formula; space group; case; experimental value; functional; remark; result
ordered Sc₀.₈In₀.₂N; R3̄m; neutral In-on-Sc antisite defect (site 2 of 2), 30-atom host supercell; -; GGA-PBEsol; -; "average outward displacement of the defect's nearest neighbors 0.072 Å; largest displacement of a host atom 0.073 Å"
GaAlNP(112̄0) surface; P3m1; 8.7-Å-thick slab; -; GGA-PBEsol; -; conduction band minimum below the vacuum level 4.21 eV
ZrSnS₄; P2/m; nanosheet, 3-layer-thick film; -; optB88-vdW; -; cleavage energy Ecl 0.43 J/m2
Co6Cu; R-3m; -; -; GGA-PBEsol; -; ΔHf 0.05 eV per atom
NiAs-type chromium(II) telluride; -; -; saturation moment per atom 1.065 μB (10 K, magnetisation against field); r2SCAN meta-GGA; -; net spin moment 1.97 μB/atom
ordered In₀.₅Ga₀.₅S; P3̄m1; nanosheet, 2-layer-thick film; -; HSE06@PBE; -; ionization energy 6.71 eV
ordered Zr₀.₅Ti₀.₅PCl; Pm; nanosheet, 3-layer-thick film; -; HSE06 hybrid DFT; doubtful: the run may have ended in a false, metastable or unconverged electronic or spin state; theoretical electronic band gap 1.14 eV
SnC3Si12; P3m1; -; -; GFN1-xTB (tight binding); -; average volume per atom 18.0 Å^3/atom